{"compound": "Fe2Co3Pt", "space_group": "P-3m1", "system": "+2.4% uniaxial strain along [0001]", "method": "GGA-PBEsol", "mean atomic volume [Å^3/atom]": 11.8}
{"compound": "DyZnSi", "space_group": "P-6m2", "method": "GGA-PBEsol", "mean atomic volume [Å^3/atom]": 19.2}
{"compound": "Pb6SSe4Te", "space_group": "P3m1", "system": "+1.2% biaxial strain in the (0001) plane", "method": "N12", "mean atomic volume [Å^3/atom]": 29.6}
{"compound": "hexagonal Zr3N", "space_group": "P6_322", "method": "r²SCAN", "mean atomic volume [Å^3/atom]": 18.3}
{"compound": "cubic CaTiO3", "space_group": "Pm-3m", "method": "DFT-LDA", "mean atomic volume [Å^3/atom]": 11.1, "measured": "CaTiO3 (Pnma): volume 11.17 Å³/atom (298 K, diffraction)"}
{"compound": "tetragonal KNa2PO4", "space_group": "I-42m", "method": "GGA-PBEsol", "mean atomic volume [Å^3/atom]": 13.9}
{"compound": "LiLa2TaO6", "space_group": "P21/c", "system": "at 12 GPa", "method": "HSE", "mean atomic volume [Å^3/atom]": 11.8}
{"compound": "trigonal Pb5CdSeTe5", "space_group": "P3m1", "system": "(0001) plane strained biaxially by -0.8%", "method": "GGA-PBEsol", "mean atomic volume [Å^3/atom]": 31.2}
{"compound": "monoclinic Ge6Se5Te", "space_group": "C2/m", "system": "under 2 GPa pressure", "method": "PET-OMat-S (machine-learned potential)", "mean atomic volume [Å^3/atom]": 22.8}
{"compound": "LaScPtFeZn4", "space_group": "Amm2", "method": "r²SCAN+rVV10", "mean atomic volume [Å^3/atom]": 18.0}
{"compound": "tetragonal FePt2Zn", "space_group": "P4/mmm", "system": "(001) plane strained biaxially by +1.2%", "method": "DFT-LDA", "mean atomic volume [Å^3/atom]": 13.4}
{"compound": "orthorhombic Tl2MgFCl3", "space_group": "Immm", "method": "CHGNet 0.3.0 (machine-learned potential)", "mean atomic volume [Å^3/atom]": 25.6}
{"compound": "hexagonal NbW3S4Se4", "space_group": "P-6m2", "method": "rev-vdW-DF2", "mean atomic volume [Å^3/atom]": 19.5}
{"compound": "BiIn2FeO6", "space_group": "R3", "method": "r²SCAN", "remark": "not the ground state", "mean atomic volume [Å^3/atom]": 12.9}
{"compound": "orthorhombic Y5NbZn6", "space_group": "Immm", "method": "r²SCAN", "mean atomic volume [Å^3/atom]": 21.1}
{"compound": "PdPt5", "space_group": "C2/m", "system": "at 5 GPa", "method": "SG4", "mean atomic volume [Å^3/atom]": 14.6}